compound	space group	case	theory	remark	result	expt.
cristobalite-type BAsO4	I-4	+3% biaxial strain in the (110) plane	DFT (LDA)	-	strain energy 8.000 meV per atom; average in-plane stress (σ_xx + σ_yy)/2 (tensile > 0) 3.792 GPa	-
Ca4CI4	No. 139	pressurized to 1.5 GPa	DFT (r2SCAN)	-	volume 28.7 Å^3/atom	-
ScInBi2O6	R3	+2.25% shear strain between [0001] and [11-20]	DFT (r2SCAN)	-	reciprocal of the direction-averaged inverse hole effective mass 3.196 m_0; strain energy 0.856 meV per atom; shearing stress 0.878 GPa	-
Cr5Tl2Sn intermetallic	No. 22	-	DFT-PBE	-	unit cell dimension a 5.341 Å; b lattice parameter 14.72 Å; unit-cell edge length c 15.06 Å	-
SnSi3C2Ge2	No. 35	pressurized to 7.5 GPa	PBE+D3(BJ)	-	calculated E_g 0.00 eV	-
tantalum dioxyfluoride	No. 131	-	mBJ	doubtful	reciprocal of the direction-averaged inverse hole effective mass 2.485 m_0	-
alpha-cristobalite-like CO2	P41212	-	PBEsol+D3	-	volume 7.4 Å^3/atom	CO2 (Pa-3): volume = 14.82 Å³/atom (150 K, diffraction)
B2 RuHf	No. 221	-	DFT-PBEsol	-	elastic stiffness constant C44 85.85 GPa; Voigt-Reuss-Hill Poisson ratio ν_VRH 0.292; longitudinal acoustic velocity (polycrystalline average) 5.011 km s⁻¹; polycrystalline transverse sound velocity 2.717 km s⁻¹; elastic-constant Debye temperature T_D 354.2 K	-
gold indium sulfide (AuInS2)	No. 156	-	DFT (LDA)	doubtful: it includes the strain energy of another functional's geometry	formation energy from the elements -0.27 eV per atom	-
HfTi4C2N3	R3m	+0.5% biaxial strain in the (0001) plane	DFT (r2SCAN)	-	volume 10.3 Å^3/atom	-
bismuth(III) telluride	No. 166	-	GW (G0W0@PBEsol)	-	calculated E_g 0.45 eV	band gap = 0.15 eV (300 K)
Ta2NbCN2	No. 46	-	revTPSS	-	mean density of states in a window of roughly ±0.4 eV centred on E_F 0.229 states/eV per atom	-
potassium silver gallium hydride (K2AgGaH6)	No. 225	pressurized to 3 GPa	DFT-PBEsol	-	volume 11.0 Å^3/atom	-
ruthenium(VIII) oxide	No. 15	+0.8% axial strain in the [001] direction	rev-vdW-DF2	-	strain energy -0.035 meV per atom; stress along the uniaxial loading direction (positive for tension) 0.149 GPa	-
bismuth oxide fluoride	No. 166	-	DFT-PBEsol	-	volume 15.3 Å^3/atom	BiOF (P4/nmm): volume = 14.66 Å³/atom (diffraction)
hafnium cobalt nickel germanide (HfCo5NiGe6)	No. 35	-	r2SCAN+rVV10	doubtful: the run may have ended in a false, metastable or unconverged electronic or spin state	mean density of states in a window of roughly ±0.4 eV centred on E_F 0.648 states/eV per atom; near-E_F spin polarization -13.47 %; highest spin moment of any atom 1.327 μB	-
lanthanum iron aluminum oxide (La2FeAlO6)	No. 148	-	DFT-PBE	not the ground state	unit cell dimension a 5.537 Å; unit-cell edge length c 13.37 Å; crystal density 6.410 g/cm^3; average distance from each atom to its closest neighbor 2.036 Å	-
In2Sb2S3Te2Se	-	2D sheet	HSE06@PBE	doubtful	ionisation energy 5.34 eV	-
sodium copper oxide (NaCuO)	No. 139	-2.4% (001) biaxial strain	DFT-PBE	doubtful	average in-plane stress (σ_xx + σ_yy)/2 (tensile > 0) -3.131 GPa	-
HfSn3Se6S2	-	sheet, -1.5% biaxial strain in its plane	DFT (r2SCAN)	-	electron affinity χ 5.75 eV	-
MoSeO4	No. 10	pressurized to 7.5 GPa	PW91	-	total magnetic moment per atom 0.00 μB per atom	-
LaNbO4	P-4m2	at 6 GPa	DFT-PBEsol	-	unit cell dimension a 3.568 Å; unit-cell edge length c 5.617 Å; crystal density 6.870 g/cm^3; average distance from each atom to its closest neighbor 2.143 Å; mean La-site bond distance (CN = 4) 2.270 Å	LaNbO4 (monoclinic, C2/c) at ambient pressure: density = 5.906 g/cm³ (powder, X-ray density, XRD unit cell)
strontium silver tin oxide (SrAg4SnO4)	No. 5	-	DFT-PBE	doubtful	CBM effective mass 1.25 m_0	-
ScGe2SbTe5	No. 156	(0001) biaxial strain, ε_∥ = +2.4%, ε_⊥ = 0	rev-vdW-DF2	-	reciprocal of the direction-averaged inverse hole effective mass 0.193 m_0; strain energy 9.847 meV per atom; average in-plane stress (σ_xx + σ_yy)/2 (tensile > 0) 2.181 GPa	-
TiZrGe	Cmcm	+2.4% biaxial strain in the (001) plane, other dimensions held	r2SCAN+SOC	-	Fermi-level density of states 1.235 states/eV per atom	-
NaBr2F	No. 123	pressurized to 1 GPa	DFT (LDA)	-	ΔV/V -3.136 %	-
strontium titanium bismuth oxide (Sr2TiBiO6)	No. 123	-	DFT-PBEsol	doubtful: it includes the strain energy of another functional's geometry	formation energy from the elements -2.51 eV per atom	-
CoCu intermetallic	No. 156	+0.5% (0001) biaxial strain	DFT-PBE	-	volume 11.6 Å^3/atom	-
lead zirconium tin oxide (Pb2ZrSnO6)	No. 123	pressurized to 2.5 GPa	MACE-MPA-0 (machine-learned potential)	-	volume 14.2 Å^3/atom	-
PtIrGeSi	No. 99	-	DFT (r2SCAN)	doubtful: it includes the strain energy of another functional's geometry	formation energy from the elements -0.40 eV per atom	-
ordered Ga1.5Al0.5O3	No. 8	-	HSE06@PBE	-	calculated lowest direct band-gap energy E_dir 4.199 eV	Ga1.5Al0.5O3 (alloy, monoclinic beta, C2/m): band gap = 5.15 eV (film, XPS energy loss onset)
Hg3S2Se	No. 157	-	PET-OMat-S (machine-learned potential)	-	softest optical mode frequency at q = 0 (negative if unstable) 23.88 cm⁻¹	-